crystal, space group, case, functional, calculated max. energy gap near EF [eV], calculated highest occupied to lowest unoccupied eigenvalue gap [eV], experiment
Ga8P3As5, R3m, -, HISS, 2.096, 2.096, -
ordered Bi2S1.5Te1.5, "Cm, #8", "neutral sulfur antisite on the tellurium site (S_Te) (site 2 of 3), 30-atom simulation cell", HSE06, 0.877, 0.877, "undoped Bi2S1.5Te1.5 (alloy, R-3m): band gap 0.2 eV (ARPES at 10-80 K)"
monoclinic InVO4, C2/m, "Sb substituting for In (site 1 of 2), 1 in 4", PBEsol, 2.084, 2.084, -
RhHgF6, "R-3, #148", -, LDA, 1.433, 0.000, -